Computed values

At the r2SCAN+SOC level, In2ZnPt [P63/mmc] shows a formation energy per atom of -0.3 eV/atom. According to PET-OMAD-S (machine-learned potential), Ti3CN2 [P-3m1] has a bulk elastic modulus of 264 GPa. According to DFT (PBEsol), CuRuBa2N [P4/mmm] has a formation energy per atom of -0.2 eV/atom. At the r2SCAN+SOC level, ordered Ba0.5Ca0.5 [Fd-3m] (remark: doubtful) shows a DOS near EF (about ±0.2 eV) of 1.157 states/eV per atom and a mean Fermi speed of 2.304 10⁵ m/s. According to r2SCAN+D3(BJ)-ATM, BiLi2NaBr6 [R-3] has a static dielectric constant κ of 11. At the DFT (PBEsol) level, Sr2In2Si2PN5 [P1] shows a static dielectric constant κ of 15. According to HSE06+D3(BJ), HfSnS2Se2 [Cm] (-1.5% uniaxial strain along [001]) has a calculated minimum direct band gap of 1.076 eV, an energy relative to the unstrained structure of 1.714 meV atom⁻¹ and a uniaxial stress (tension positive) of -1.593 GPa. According to DFT (PBEsol), full-Heusler AlCo2Cr (+2% biaxial strain in (001), no Poisson relaxation) has a magnetic moment of 0.8 μB per atom. In experiments on unstrained AlCo2Cr (Fm-3m), the saturation moment per atom is 0.388 μB (at 4.2 or 5 K). According to AM05, CsRb2KH4 [Cmmm] has a directionally averaged hole effective mass (harmonic mean) of 0.894 m_0 and an enthalpy of mixing ΔH_mix from the Cmmm end members Rb3KH4 and Cs3KH4 of 1.166 meV atom⁻¹. According to PET-OMat-S (machine-learned potential), CoVSi [F-43m] (under biaxial strain of +0.8% in the (001) plane) has a V/N of 13 Å3/atom. In the lab, unstrained CoVSi (Pnma) shows a volume of 12.23 Å³/atom (293 K, diffraction). According to optB88-vdW, Mg2Ba2O2SeTe [P3m1] (remark: doubtful: it includes the strain energy of another functional's geometry) has a formation energy per atom of -2.2 eV/atom. According to r2SCAN meta-GGA, RuLu2P [Amm2] has a V/N of 19 Å3/atom. According to r2SCAN meta-GGA, CuFr4Br3 [Cmmm] has a V/N of 52 Å3/atom. At the PET-MAD-S 1.6 (machine-learned potential) level, SnO2 [Pbca] shows a V/N of 13 Å3/atom. In experiments on SnO2 (P42/mnm), the volume is 11.97 Å³/atom (diffraction). According to PET-OMat-S (machine-learned potential), W2VS4 [C2/m] has a V/N of 16 Å3/atom. According to PET-OMat-S+D3(BJ) (machine-learned potential), CsBaSb [P4/nmm] has a min. optical phonon freq. at Γ (imag. as negative) of 27.82 1/cm. At the optB88-vdW level, PdNiCuIn [I-4m2] shows a V/N of 15 Å3/atom. At the HSE12 level, ordered Al0.25Ga0.75As0.25Sb0.75 [Pmm2] (remark: doubtful: it includes the strain energy of another functional's geometry) shows an enthalpy of mixing ΔH_mix from the Pmm2 end members Ga4AsSb3 and Al4AsSb3 of -7.056 meV atom⁻¹. According to HSE06 hybrid DFT, PbTl2GeBr6 [R3] has a calculated minimum direct band gap of 2.858 eV. At the DFT (PBEsol) level, D022 Ni3Nb (uniaxial [110] strain of -0.5%) shows a min. optical phonon freq. at Γ (imag. as negative) of 181.7 1/cm. At the PET-MAD-S 1.6 (machine-learned potential) level, RaPbWO6 [P312] shows a bulk elastic modulus of 77 GPa. At the PET-OMat-S (machine-learned potential) level, Ni2YCaAs2 [P-3m1] shows a Hill-averaged shear modulus GH of 41.57 GPa, a Hill-averaged Young's modulus of 107.3 GPa, an elastic stiffness c11 of 171.9 GPa, an elastic stiffness c12 of 91.06 GPa, an elastic stiffness c13 of 41.58 GPa and an elastic stiffness c33 of 113.2 GPa. According to SevenNet-0 (machine-learned potential), CuNiPtZr [Pmmm] (remark: without LO-TO splitting) has a highest phonon wavenumber at q = 0 (without LO–TO splitting) of 188 1/cm. At the rev-vdW-DF2 level, kotulskite (PdTe) [P63/mmc] (remark: without LO-TO splitting) shows a highest phonon wavenumber at q = 0 (without LO–TO splitting) of 165 1/cm. At the PBE0 level, cubic CdSe [F-43m] (under biaxial strain of +3% in the (111) plane) shows a calculated minimum direct band gap of 1.664 eV. As measured, unstrained CdSe (sphalerite, F-43m) has a band gap of 1.7 eV (300 K, direct). According to rSCAN, Be4SeO3 [P-43m] has a V/N of 9 Å3/atom. According to DFT (PBEsol), RbAgI2O6 [Pm] has a theoretical density of 5.069 g/cc, a mean nearest-neighbor separation of 2.004 Å, a unit cell dimension a of 4.465 Å, a unit-cell edge length b of 6.144 Å, a lattice constant c of 6.499 Å and a β angle of the conventional unit cell of 93.54 degrees. At the HISS level, CrRb2Cl4 [I4/mmm] shows a min. optical phonon freq. at Γ (imag. as negative) of 48.34 1/cm. According to r2SCAN+rVV10, Al2GaAs2Sb [P3m1] has a me* of 0.07 m_0. At the HSE06 hybrid DFT level, Hf2SrKO6 [P4/mmm] (in the KSrNb2O6 lattice) shows a calculated bandgap energy of 0.0 eV. According to PET-OMAD-S (machine-learned potential), AlAu2Cd [Cm] has a min. optical phonon freq. at Γ (imag. as negative) of 60.18 1/cm. At the HSE06 hybrid DFT level, TiCoAg [I4mm] (remark: doubtful: differences from other cells or methods may come from unequal k-meshes, smearings or other settings; without LO-TO splitting) shows a highest phonon wavenumber at q = 0 (without LO–TO splitting) of 268 1/cm.